crystal & space group & case & experimental value & theory & remark & result \\
\hline
RuP$_{2}$ & #58 & cell parameters taken from RuAs$_{2}$ & - & r2SCAN+rVV10 & - & Hill-averaged shear modulus G$_{H}$ 112.0 GPa; Young's modulus (Voigt–Reuss–Hill average) 241.5 GPa; VRH Poisson's ratio 0.078; longitudinal wave speed c$_{L}$ in a polycrystal 6.734 km s⁻¹; polycrystalline shear wave velocity 4.555 km s⁻¹ \\
Ta$_{7}$WC$_{6}$Si$_{2}$ & #8 & uniaxially strained by +1.6% along [001] & - & PBE & - & distance from Si to its farthest first-shell neighbor 2.610 Å; average Poisson strain -0.545 % \\
WNbCo$_{6}$ & #123 & (001) plane strained biaxially by +2.4% & - & PBEsol & - & calculated energy gap 0.00 eV \\
bcc Fe & Im-3m & -3.6% uniaxial strain along [001] & unstrained Fe (bcc, Im-3m): saturation moment per atom = 2.2 μB & PBEsol & - & magnetic moment 2.09 Bohr magnetons per atom \\
HfZr$_{3}$O$_{8}$ & #115 & - & - & GW (G0W0@PBE) & - & calculated minimum direct energy gap 5.713 eV \\
TaBi$_{2}$SbO$_{10}$ & #99 & - & - & WC & doubtful: it relaxed to a cell whose proportions differ from the given one's by over 8% & near-Fermi-level density of states (DOS, window half-width ≈ 0.4 eV) 0.413 states/eV per atom \\
Ag$_{3}$Cu$_{2}$In & #187 & - & - & PET-OMat-S (machine-learned potential) & without LO-TO splitting & top zone-centre optical mode 193 cm^-1 \\
MnZnS$_{2}$ & #8 & (010) plane strained biaxially by +1.5% & - & PBEsol & - & unit-cell parameter a 6.585 Å; length of lattice vector b 3.762 Å; c-axis length 6.770 Å; crystallographic density D$_{x}$ 3.858 g/cm^3; average nearest-neighbour interatomic distance 2.320 Å; shortest Mn–neighbor distance in the first coordination shell 2.313 Å \\
Co2BeGa & Fm-3m & - & - & MS2 & - & calculated energy gap 0.00 eV \\
Zn4ZrSb2As2 & P4/mmm & -3% biaxial strain in the (001) plane & - & PBE & doubtful & strain-induced change in total energy 15.34 meV per atom \\
TaWMo6 & Pm & +1% biaxial strain in the (001) plane & - & PBEsol & - & distance from Ta to its farthest first-shell neighbor 2.775 Å; perpendicular strain ε$_{⊥}$ along the (001) normal -0.911 % \\
2H-WSe$_{2}$ & #194 & under 6 GPa & WSe2 (P63/mmc) at ambient pressure: density = 9.32 g/cm³; WSe2 (hexagonal, P63/mmc) at ambient pressure: a = 3.29, c = 12.95 Å & PBE+D3(BJ) & - & unit-cell parameter a 3.222 Å; c-axis length 12.21 Å; crystallographic density D$_{x}$ 10.34 g/cm^3; average nearest-neighbour interatomic distance 2.516 Å; shortest Se–neighbor distance in the first coordination shell 2.516 Å; distance from Se to its farthest first-shell neighbor 2.516 Å \\
MnFeCo$_{3}$Ni$_{3}$ & #99 & - & - & WC & - & magnetic moment 1.48 Bohr magnetons per atom \\
NiAs-type SnCu & - & uniaxially strained by +0.75% along [0001] & - & PBE & - & near-Fermi-level density of states (DOS, window half-width ≈ 0.2 eV) 0.336 states/eV per atom; average v$_{F}$ 11.01 10⁵ m/s; uniaxial stress (tension positive) 0.947 GPa \\
wurtzite MgTe & - & uniaxially strained by +1.6% along [0001] & - & PBE & - & strain-induced change in total energy 1.159 meV per atom; uniaxial stress (tension positive) 0.694 GPa \\
Al2PSb & R3m & +2% biaxial strain in the (0001) plane & - & PET-OMat-S (machine-learned potential) & without LO-TO splitting & top zone-centre optical mode 401 cm^-1 \\
In$_{2}$GaAlS$_{6}$ & #8 & - & - & PBEsol & - & m$_{e}$* 0.44 m_0 \\
CeRhIn$_{5}$ & #123 & (001) plane strained biaxially by -1.2% & - & MACE-MPA-0 (machine-learned potential) & - & mean atomic volume 23.6 A^3/atom \\
1T-HfSe2 & P-3m1 & -1.5% biaxial strain in the (0001) plane & unstrained HfSe2 (1T, P-3m1): a = 3.76 Å (single crystal, 20 K, electron diffraction in EELS spectrometer); unstrained HfSe2 (P-3m1): density = 7.46 g/cm³ & PBE+D3(BJ) & - & unit-cell parameter a 3.659 Å; c-axis length 6.112 Å; crystallographic density D$_{x}$ 7.882 g/cm^3; average nearest-neighbour interatomic distance 2.655 Å; shortest Hf–neighbor distance in the first coordination shell 2.655 Å; distance from Hf to its farthest first-shell neighbor 2.655 Å \\
ZrTaNbN$_{3}$ & #15 & uniaxially strained by +1% along [001] & - & PBE & - & distance from Nb to its farthest first-shell neighbor 2.333 Å; average Poisson strain -0.306 % \\
HfGe$_{2}$SiO$_{8}$ & #143 & (0001) plane strained biaxially by -1.2% & - & PBE & doubtful & hole effective mass (harmonic mean over directions) 2.774 m_0 \\
K$_{2}$CaV$_{4}$O$_{12}$ & #123 & - & - & r²SCAN & - & magnetic moment 0.00 Bohr magnetons per atom \\
PbZnS$_{2}$ & #156 & - & - & rev-vdW-DF2 & - & mean atomic volume 26.1 A^3/atom \\
Ni$_{8}$Ge$_{3}$Si & #44 & under 6 GPa & - & PBEsol & - & near-Fermi-level density of states (DOS, window half-width ≈ 0.4 eV) 0.514 states/eV per atom \\
TiSiO$_{4}$ & #51 & - & - & rigid-ion Morse (force field) & - & mean atomic volume 20.0 A^3/atom \\
TiSiC$_{2}$ & #156 & - & - & PET-OMat-S (machine-learned potential) & - & lowest optical-branch frequency at the BZ center (negative for an imaginary mode) 192.0 cm^-1 \\
Ba2Zr6BCl17 & I4/m & +1.2% biaxial strain in the (110) plane & - & PBEsol & - & calculated energy gap 1.05 eV \\
SnGeSi$_{10}$ & #8 & - & - & r²SCAN & - & unit-cell parameter a 6.795 Å; length of lattice vector b 11.76 Å; c-axis length 6.795 Å; crystallographic density D$_{x}$ 3.063 g/cm^3; average nearest-neighbour interatomic distance 2.372 Å; conventional unit cell angle β 109.5 degrees \\
Ir1 Ni2 Pd1 Si4 & Pm & -2% isotropic strain within the (010) plane & - & SCAN & - & near-Fermi-level density of states (DOS, window half-width ≈ 0.2 eV) 0.268 states/eV per atom \\
Pb$_{6}$SSe$_{3}$Te$_{2}$ & #6 & uniaxially strained by +1.5% along [001] & - & PBEsol & - & unit-cell parameter a 7.537 Å; length of lattice vector b 4.348 Å; c-axis length 10.87 Å; crystallographic density D$_{x}$ 8.242 g/cm^3; average nearest-neighbour interatomic distance 3.054 Å; shortest Se–neighbor distance in the first coordination shell 3.046 Å \\
GaNbSe$_{2}$Te$_{2}$ & #187 & - & - & vdW-DF-cx & - & near-Fermi-level density of states (DOS, window half-width ≈ 0.2 eV) 1.136 states/eV per atom \\
TaNb$_{3}$Co$_{8}$ & #115 & (001) plane strained biaxially by -2% & - & PBE & - & near-Fermi-level density of states (DOS, window half-width ≈ 0.4 eV) 1.399 states/eV per atom; strain-induced change in total energy 11.41 meV per atom; avg. in-plane stress (+ = tension) -8.380 GPa \\